YLiTe2 in R-3m; DFT (LDA); bulk modulus B0: 40 GPa
Sn6AgCuAu4 in P3m1, [0001] axis strained uniaxially by +1%; revPBE; density of states within about 0.4 eV of the Fermi energy: 0.336 states/eV per atom
ScOCl in P4/nmm; DFT-PBEsol; computed band gap Eg: 4.03 eV
Al8P5As3 in Pm; SevenNet-0+D3(BJ) (machine-learned potential) (remark: without LO-TO splitting); highest-frequency Γ mode without LO–TO splitting: 414 cm-1
Cd5Se2Te3 in I-4m2, under an applied pressure of 3 GPa; DFT-HSE06; computed band gap Eg: 1.44 eV [expt.: CdSe0.4Te0.6 (alloy) at ambient pressure: band gap = 1.32 eV (minimum of gap versus composition)]
MoWSe4, freestanding sheet; DFT-PBEsol; mh* (harmonic average over directions): 0.535 m_e
LiAg2Cl2Br in P3m1; DFT-HSE06; computed Eg^dir: 3.279 eV
HfZrO4 in P-4m2, under an applied pressure of 12 GPa; DFT (LDA); CBM effective mass: 0.77 m_e
Au7LiO4 in C2/m; DFT-PBE; heat of formation: -0.20 eV per atom
BiInCu4 in P-6m2, under an applied pressure of 12 GPa; DFT-r2SCAN; a-axis lattice constant: 4.398 angstrom; c-axis lattice parameter: 5.359 angstrom; ρ: 10.69 g/cm^3; mean nearest-neighbour distance: 2.513 angstrom; shortest In nearest-neighbour distance: 2.539 angstrom; maximum distance from In to its first-shell neighbors: 2.821 angstrom
PbCd3Se2Te2 in Pm, -0.8% biaxial strain in the (010) plane; DFT-PBE; strain energy per atom: 0.727 meV/atom; average in-plane normal stress (+ tensile, − compressive): -0.361 GPa
SnCoCu2Se4 in Fmm2; DFT (LDA); net spin moment: 0.00 μB/atom
Sn3BaO4, freestanding sheet; r2SCAN+D3(BJ) (remark: doubtful); EA: 3.49 eV
Ge2InGaTe5 in R3m; MS2; density of states within about 0.2 eV of the Fermi energy: 0.277 states/eV per atom
NaCl-type SnSb; MACE-MPA-0 (machine-learned potential); cell volume per atom: 29.3 Å³ per atom [expt.: volume = 28.79 Å³/atom (diffraction)]
SiO2 in Cc; DFT-PBE (remark: doubtful); mh* (harmonic average over directions): 2.551 m_e
MoAg in Cmmm, -1.2% uniaxial strain along [100]; DFT-PBE; cell volume per atom: 16.6 Å³ per atom
NbTaN2 in Imm2, (100)-plane biaxial strain: -1%; PW91; density of states within about 0.2 eV of the Fermi energy: 0.071 states/eV per atom; strain energy per atom: 5.179 meV/atom; average in-plane normal stress (+ tensile, − compressive): -7.645 GPa
ZnCdO2 in R-3m; MACE-MPA-0 (machine-learned potential); cell volume per atom: 11.8 Å³ per atom
HfTeO4 in Cmmm; DFT-PBEsol; cell volume per atom: 13.3 Å³ per atom
wurtzite AlN in P63mc, -1.5% biaxial strain in the (0001) plane, other dimensions held; DFT-PBE (remark: without LO-TO splitting); highest-frequency Γ mode without LO–TO splitting: 728 cm-1 [expt.: AlN (F-43m): highest zone-centre phonon = 646 cm⁻¹ (film, infrared spectroscopic ellipsometry)]
Co2RhRu in P2/m; DFT-PBEsol; avg. NN distance at the Ru site (14 neighbors): 2.685 angstrom
wurtzite GaN in P6_3mc; GW (G0W0 from PBE); computed Eg^dir: 2.905 eV [expt.: band gap = 3.42 eV (direct)]
Pd4SiGe3 in Pm; PET-OMat-S (machine-learned potential); cell volume per atom: 16.2 Å³ per atom
NbTaC2 in P-6m2, (11-20)-plane biaxial strain: +2.4%; PET-OMat-S (machine-learned potential); strain energy per atom: 22.20 meV/atom; average in-plane normal stress (+ tensile, − compressive): 12.33 GPa
Ru2NbTi in P4/mmm, (001)-plane biaxial strain: -1%; DFT-PBEsol; a-axis lattice constant: 4.331 angstrom; c-axis lattice parameter: 3.144 angstrom; ρ: 9.657 g/cm^3; mean nearest-neighbour distance: 2.676 angstrom; shortest Ti nearest-neighbour distance: 2.676 angstrom; maximum distance from Ti to its first-shell neighbors: 2.676 angstrom
Ni3RuGe4 in Pm, under uniaxial strain of +3.6% in the [001] direction, other dimensions fixed; SevenNet-0 (machine-learned potential) (remark: doubtful: it relaxed to a cell whose proportions differ from the given one's by over 8%); strain energy per atom: 7.946 meV/atom; axial stress under uniaxial loading (tensile positive): 4.967 GPa
Cs2FCl in P4/mbm, cell parameters taken from Cs2FBr; DFT (LDA); computed Eg^dir: 4.380 eV
LiF in Fm-3m, under an applied pressure of 10 GPa; MACE-MPA-0 (machine-learned potential); cell volume per atom: 7.6 Å³ per atom [expt.: LiF (Fm-3m) at ambient pressure: volume = 8.17 Å³/atom (diffraction)]
jadeite (AlNaSi2O6); MACE-MPA-0 (machine-learned potential); cell volume per atom: 10.5 Å³ per atom [expt.: volume = 10.03 Å³/atom (122 K, diffraction)]
Mg2ZnO3 in P3m1, +0.8% biaxial strain in the (0001) plane; rigid-ion Morse (force field); strain energy per atom: 0.610 meV/atom; average in-plane normal stress (+ tensile, − compressive): 0.982 GPa
2H-InAs, (0001)-plane biaxial strain: -2%; DFT-HSE06; computed Eg^dir: 0.280 eV [expt.: InAs (wurtzite, P63mc): band gap = 0.48 eV (nanostructure, 10 K, polarized photocurrent spectroscopy)]